Calculated properties

* Ce15B8N25 in R-3c: revPBE volume 13 Å³ per atom [measured: volume = 13.38 Å³/atom (diffraction)]